{"formula": "Ga2HfO5", "sg": "Cmcm", "xc": "DFT-HSE06", "computed smallest valence-to-conduction band gap at the same k-point [eV]": 5.243, "median energy of optical transitions [eV]": 11.33}
{"formula": "HgPtF6", "sg": "#148", "xc": "DFT-PBEsol", "E_form [eV atom⁻¹]": -1.41}
{"formula": "A15 Nb3Ir", "case": "-1% uniaxial strain along [111]", "xc": "DFT-r2SCAN", "V/N [A^3/atom]": 17.0, "expt.": "unstrained Nb3Ir (Pm-3n): volume = 16.89 Å³/atom (diffraction)"}
{"formula": "B2SbAs", "sg": "#8", "case": "+3% uniaxial strain along [100]", "xc": "WC", "directional harmonic mean hole mass ⟨1/m_h*⟩⁻¹ [mₑ]": 0.274, "total energy per atom referenced to zero strain [meV atom⁻¹]": 10.13, "axial stress under uniaxial loading (tensile positive) [GPa]": 6.650}
{"formula": "Sr7Bi3O2", "sg": "#139", "xc": "vdW-DF-C09", "V/N [A^3/atom]": 29.1}
{"formula": "ordered Zr0.75Hf0.25O2", "sg": "#25", "xc": "DFT-r2SCAN", "V/N [A^3/atom]": 11.2}
{"formula": "HfSnTe4", "sg": "#164", "case": "at 2 GPa", "xc": "rev-vdW-DF2", "V/N [A^3/atom]": 29.3}
{"formula": "YPtNi3Pd", "sg": "Imma", "xc": "DFT-r2SCAN", "computed band gap E_g [eV]": 0.00}
{"formula": "Sn5Se6", "sg": "R-3m", "case": "+2% biaxial strain in the (0001) plane", "xc": "v2-sregTM", "computed band gap E_g [eV]": 0.00}
{"formula": "copper aluminum ditelluride (CuAlTe2)", "sg": "#43", "xc": "GW (G0W0@r²SCAN)", "computed band gap E_g [eV]": 2.10, "expt.": "CuAlTe2 (I-42d): band gap = 2.06 eV"}
{"formula": "TiWPd2Si2", "sg": "#11", "case": "on the lattice of TiWNi2Si2", "xc": "DFT (LDA)", "mean density of states in a window of roughly ±0.4 eV centred on E_F [states/eV per atom]": 0.552}
{"formula": "La2Ag3Al", "sg": "#69", "xc": "PET-OMat-S (machine-learned potential)", "lowest zone-center optical phonon frequency (negative if imaginary) [1/cm]": -55.02}